- Ge$_2$Si (space group I4/mmm): PET-OMAD-S (machine-learned potential) volume 17 Å³ per atom
- ordered W$_{0.5}$Mo$_{0.5}$N (space group P$\bar{3}$m1): PET-OMat-S (machine-learned potential) shear modulus (Hill average) 222.2 GPa, Young's modulus (Hill average) 550.5 GPa, elastic constant C11 569.4 GPa, elastic constant C12 225.0 GPa, elastic constant C13 212.5 GPa, elastic constant C33 736.8 GPa
- InAlO$_3$ (space group R3c), +1% uniaxial strain parallel to [1$\bar{1}$00]: HSE06@PBE calculated band gap 4.0 eV
- ordered Hf$_{0.25}$Ti$_{0.75}$O$_2$ (space group Cmmm), +1.5% uniaxial strain parallel to [010]: DFT-PBEsol calculated smallest direct gap 2.074 eV
- Ag5InSn2 (space group Pmm2), at 2 GPa: DFT-PBE volume 20 Å³ per atom
- Sr$_2$ScTaO$_6$ (space group P4/mmm): DFT-PBEsol (remark: doubtful) hole mass (harmonic mean over directions) 1.504 m_e
- ordered ZnS$_{0.2}$Se$_{0.6}$Te$_{0.2}$ (space group Imm2), (001)-plane biaxial strain: +1.5%: DFT-PBEsol mean electron mass 0.10 electron masses
- ordered W$_{0.75}$Mo$_{0.25}$Se$_{1.5}$Te$_{0.5}$ (space group Pmm2), [001] axis strained by +2%, remaining dimensions unchanged: DFT (LDA) hole mass (harmonic mean over directions) 0.988 m_e
- LuIn$_2$Si (space group P4/mmm): revTPSS mean Fermi velocity 7.499 10⁵ m/s
- PbBi$_2$SnO$_6$ (space group P4/mmm): DFT-PBEsol density of states within about 0.2 eV of the Fermi level 0.167 states/eV per atom
- Ni$_3$In$_2$ (space group R$\bar{3}$m): DFT-PBE volume 16 Å³ per atom
- Cu$_2$SnS$_3$ (dicopper tin trisulfide) (space group Cm), -1% uniaxial strain parallel to [100]: SevenNet-l3i5 (machine-learned potential) energy relative to the unstrained cell 0.337 meV/atom, uniaxial stress, positive in tension -0.521 GPa
- Ti3GeO8 (space group Cmmm), -2.4% biaxial strain in the (010) plane: DFT-PBE mean electron mass 0.86 electron masses
- ordered MoSe$_{0.5}$Te$_{1.5}$ (space group P3m1), -3% uniaxial strain parallel to [0001]: DFT (LDA) volume 22 Å³ per atom
- RbAgBr$_2$ (space group P$\bar{3}$m1): PBE+D3(BJ) lowest optical phonon at the zone centre (negative if imaginary) 53.00 cm⁻¹
- AuGaAl (space group F$\bar{4}$3m), (001)-plane biaxial strain: +4.5%: SCAN density of states within about 0.2 eV of the Fermi level 0.291 states/eV per atom, mean Fermi velocity 10.90 10⁵ m/s
- Li4TiO4 (space group Cmcm), -0.5% uniaxial strain along [001]: PET-OMat-S+D3(BJ) (machine-learned potential) energy relative to the unstrained cell 0.086 meV/atom, uniaxial stress, positive in tension -0.593 GPa
- PtNiGeSi (space group Pmc2$_1$): PET-OMat-S (machine-learned potential) lowest optical phonon at the zone centre (negative if imaginary) 79.11 cm⁻¹
- Ga$_2$AlN$_3$ (space group R3), (0001)-plane biaxial strain: +2.4%: PET-OMat-S (machine-learned potential) energy relative to the unstrained cell 16.47 meV/atom, mean in-plane stress, positive in tension 9.190 GPa
- NbSiC$_2$ (space group P6$_3$mc): PET-OMat-S (machine-learned potential) shear modulus (Hill average) 80.08 GPa, Young's modulus (Hill average) 209.9 GPa, elastic constant C11 321.0 GPa, elastic constant C12 112.8 GPa, elastic constant C13 109.6 GPa, elastic constant C33 355.2 GPa
- delta-titanium hydride, (110)-plane biaxial strain: -1.5%: DFT-PBE lowest optical phonon at the zone centre (negative if imaginary) 1035 cm⁻¹
- half-Heusler MgAuSn (space group F$\bar{4}$3m): PBEsol+SOC volume 22 Å³ per atom [observed: volume 21.95 Å³/atom (diffraction)]
- ordered Ba$_{0.5}$Sr$_{0.5}$TiO$_3$ (space group Fm$\bar{3}$m): WC (remark: doubtful: it includes the strain energy of another functional's geometry) energy relative to the P4/mmm structure 6.35 meV/atom
- IrRhCu$_6$ (space group P$\bar{6}$m2): DFT-PBEsol volume 12 Å³ per atom
- rock-salt barium selenide, pressure: 2 GPa: DFT-PBEsol melting point 2378 K [observed: BaSe (Fm-3m) at ambient pressure: melting point 2053 K]
- 6H-silicon carbide (space group P6$_3$mc), initial symmetry P63mc, configuration 2: PBE0@PBE calculated band gap 3.6 eV [observed: band gap 2.86 eV (6H, 298 K, indirect)]
- Mg$_3$Mn$_4$O$_7$ (space group Immm), (100)-plane biaxial strain: -1.2%: DFT-PBEsol volume 10 Å³ per atom
- Zr$_2$Si (dizirconium silicide) (space group I4/mcm): PET-OMat-S (machine-learned potential) volume 19 Å³ per atom [observed: volume 19.29 Å³/atom (diffraction)]
- La$_5$YO$_9$ (space group P3m1), shear strain of +6.75% between the [0001] and [1$\bar{1}$00] directions: DFT-PBE (remark: doubtful) mean electron mass 1.88 electron masses
- In$_2$GaAs$_3$ (space group Imm2), shear strain of +6.75% between the [001] and [100] directions: AM05 energy relative to the unstrained cell 15.08 meV/atom, shear stress 2.723 GPa
- KLaRu$_2$O$_6$ (space group P4/mmm), -1.2% uniaxial strain parallel to [001]: SevenNet-0 (machine-learned potential) volume 13 Å³ per atom
- TaNb$_2$N$_3$ (space group Cmcm), Cmcm ordering, 44% unlike pairs: DFT-PBE density 10.55 g/cm³, mean distance to the nearest neighbour 2.205 Å, lattice constant a 2.976 Å, lattice constant b 15.48 Å, lattice constant c 5.584 Å